Computed values

AlLaBaO4 (I4mm, tetragonal), constrained to the BaLaFeO4 lattice by SCAN => calculated minimum direct band gap 3.539 eV
VTl2SCl5 (I4mm, tetragonal), (001) in-plane biaxial strain of +3%, no out-of-plane cell relaxation by LAK => calculated minimum direct band gap 1.133 eV
CTe2 (Pbcn, orthorhombic), -1.2% isotropic strain within the (001) plane by HSE06+D3 => calculated minimum direct band gap 1.505 eV, direction-averaged hole mass mh (harmonic mean) 0.455 m_e
BiSeI (P21/m, monoclinic), -1% isotropic strain within the (100) plane by LAK => calculated minimum direct band gap 2.046 eV [experimental value: BiSeI (Pnma): smallest direct gap 1.39 eV (film, room-temperature photoluminescence peak)]
CuNbO3 (P21/c), +1% biaxial strain in the (001) plane by GW (G₀W₀@r2SCAN) => calculated minimum direct band gap 1.356 eV, median optical transition energy E_med 4.465 eV [experimental value: unstrained CuNbO3 (C2/m): smallest direct gap 2.09 eV (powder, diffuse reflectance)]
CsNbN2 (Fd-3m) by r2SCAN0 => calculated minimum direct band gap 3.563 eV, median optical transition energy E_med 6.854 eV
Ca2Sr2SiGe (Imma, orthorhombic) by HSE06 => calculated minimum direct band gap 1.002 eV
SnTi2HfS8 (P3m1, trigonal) by B3PW91 => calculated minimum direct band gap 1.696 eV
Hf2SSe3 (P3m1, trigonal) by HSE06 => calculated minimum direct band gap 2.032 eV [experimental value: Hf2SSe3 (alloy, P-3m1): band gap 1.35 eV (300 K, optical absorption edge)]
alpha-CO (P213), -1.2% uniaxial strain along [001] by r2SCAN+D4 (remark: doubtful: the cells may differ in a second way, such as a distortion that only some of them made, so their differences needn't come from the stated change) => calculated minimum direct band gap 6.276 eV
Be2F3I (Cm, monoclinic) by HSE06+D3 => calculated minimum direct band gap 6.109 eV
CdHfO3 (R-3) by QSGW => calculated minimum direct band gap 5.634 eV
Pt3PdS8 (R-3m) by HSE06+D3(BJ) => calculated minimum direct band gap 1.250 eV
C5H4N2O2 (P21/m, monoclinic), -2% [010] uniaxial strain by HSE06+D3 => calculated minimum direct band gap 4.402 eV, strain energy Es 0.342 meV per atom, uniaxial normal stress (compression negative) -0.507 GPa
C14H12N2S4 (P-1, triclinic), at a pressure of 2 GPa by DSH => calculated minimum direct band gap 2.498 eV
CdBa2B2O6 (R-3m, rhombohedral), constrained to the Ba2MgB2O6 lattice by PBEsol => calculated minimum direct band gap 3.686 eV
Al3GaN4 (Pm-3m) by SCAN => calculated minimum direct band gap 2.623 eV [experimental value: Al3GaN4 (alloy, P63mc): band gap 5.2 eV (film, doped, 295 K, photoluminescence)]
Hf2Ti2SnS10 (C2/m), +1.6% biaxial strain in the (100) plane by HSE06+D3(BJ) => calculated minimum direct band gap 1.550 eV
W2S2SeTe, ultrathin sheet by HSEsol => calculated minimum direct band gap 1.877 eV
ScGe2InTe5 (P3m1, trigonal) by HSE06 => calculated minimum direct band gap 1.050 eV
BaCaTe2 (P4/mmm), on the lattice of BaSrTe2 by HSE06 => calculated minimum direct band gap 2.452 eV
Ta7YO19 (P-6c2, hexagonal) by CAM-B3LYP => calculated minimum direct band gap 7.920 eV
PtTlSbO6 (P312, trigonal) by TM => calculated minimum direct band gap 0.657 eV
C3H5AuClN (P21/m, monoclinic), at a pressure of 0.5 GPa by GW (G₀W₀@HSE06) => calculated minimum direct band gap 6.052 eV
Bi2O2Te (I4/mmm, tetragonal), -0.5% [110] uniaxial strain by r2SCAN (remark: doubtful: the gap is so narrow that the bands may be crossed or inverted) => calculated minimum direct band gap 1.409 eV
SnWS4 (R3m) by HSE06 => calculated minimum direct band gap 1.396 eV, direction-averaged hole mass mh (harmonic mean) 0.644 m_e
Zn3Cd2Se3Te2 (R3m, rhombohedral), at a pressure of 1.5 GPa by GW (G₀W₀@r2SCAN) => calculated minimum direct band gap 1.037 eV
W3MoO12 (Cm) by r2SCAN => calculated minimum direct band gap 1.512 eV
HgPbS2 (P-4m2) by vdW-DF-cx => calculated minimum direct band gap 0.975 eV
HgCd3Se3Te (P3m1), on the lattice of HgZn3Se3Te by r2SCAN => calculated minimum direct band gap 0.247 eV
S2As2O9 (P21/c), at 0.5 GPa by rVV10 => calculated minimum direct band gap 4.056 eV
ZnS (P3m1, trigonal) by r2SCAN0 => calculated minimum direct band gap 4.295 eV [experimental value: ZnS (β, F-43m): band gap 3.54 eV (300 K)]